With PBE, we obtain for Pt (Fm-3m) a bulk modulus B_0 of 253 GPa. Experimentally, Pt (Fm-3m) has a bulk modulus of 278 GPa.
Calculations on Ba₃NAs (Pm3̄m, cubic) with PET-OMat-S (machine-learned potential) yield a frequency of the lowest Γ-point optical mode (negative values denote imaginary frequencies) of -130.6 cm-1.
With LDA, we obtain for ordered MgGe₀.₅Si₀.₅N₂ (Pc, monoclinic) a shortest Si–neighbor distance in the first coordination shell of 1.740 angstrom and a longest Si bond length in the first coordination shell of 1.765 angstrom.
Calculations on hexagonal GaN with PBE yield a frequency of the lowest Γ-point optical mode (negative values denote imaginary frequencies) of 137.6 cm-1.
Calculations on Hf₂ZrGe₂O₁₀ (R3m, rhombohedral) with PBEsol yield a heat of formation of -2.57 eV atom⁻¹.
With PBEsol, we obtain for Hg2TeS (Fmmm) (at 4 GPa) a volume of 23.0 A^3/atom.
Calculations on ZnSbS (Pnma, orthorhombic) with r2SCAN yield a volume of 26.0 A^3/atom.
With PBEsol, we obtain for L12 PtNi3 (Pm-3m) a second-order elastic constant C12 of 194.1 GPa, a second-order elastic constant C44 of 141.5 GPa, a maximum atom-resolved spin moment of 0.681 μB, a Hill-averaged Poisson ratio of 0.311, a polycrystalline longitudinal sound velocity of 5.304 km s⁻¹ and a polycrystalline transverse sound velocity of 2.778 km s⁻¹.
Calculations on ordered In₀.₅GaAl₀.₅O₃ (R3, rhombohedral) with PBE yield an electron band mass of 0.24 m₀.
With r2SCAN, we obtain for CuZnPb₂O₆ (R3, rhombohedral) (remark: doubtful) a magnetic moment per atom of 0.12 Bohr magnetons per atom.
With PBEsol, we obtain for NaSrTa₂O₆ (Cmmm, orthorhombic) (ε_biax = -1% in the (001) plane) an electronic DOS in a window of about ±0.2 eV centered on the Fermi energy of 0.169 states/eV per atom, an energy relative to the unstrained structure of 2.303 meV/atom and an average in-plane stress (σ_xx + σ_yy)/2 (tensile > 0) of -3.053 GPa.
With PET-OMat-S (machine-learned potential), we obtain for AuCrS2 (P-3m1) a volume of 17.4 A^3/atom. In experiments on AuCrS2 (R3m), the volume is 18.78 Å³/atom (diffraction).
With MACE-MPA-0 (machine-learned potential), we obtain for Li2TaNbO6 (R-3) a modulus of rigidity (Hill average) of 95.42 GPa, a polycrystalline Young's modulus (Hill) of 233.7 GPa, a second-order elastic constant C11 of 266.2 GPa, a second-order elastic constant C12 of 56.08 GPa, a second-order elastic constant C13 of 94.56 GPa and a second-order elastic constant C33 of 250.2 GPa.
With PET-OMat-S (machine-learned potential), we obtain for ordered InP₀.₅Sb₀.₅ (R3m, rhombohedral) (remark: without LO-TO splitting) a highest optical phonon frequency at Γ of 289 cm-1.
Calculations on TaSi₄C₅ (P3m1, trigonal) with GFN1-xTB (tight binding) yield an electronic DOS in a window of about ±0.2 eV centered on the Fermi energy of 0.320 states/eV per atom, a modulus of rigidity (Hill average) of 97.37 GPa, a polycrystalline Young's modulus (Hill) of 248.4 GPa, a second-order elastic constant C11 of 341.6 GPa, a second-order elastic constant C12 of 120.0 GPa and a second-order elastic constant C13 of 88.54 GPa.
With GFN1-xTB (tight binding), we obtain for ordered AlP₀.₅As₀.₅ (R3m, rhombohedral) a frequency of the lowest Γ-point optical mode (negative values denote imaginary frequencies) of 42.73 cm-1.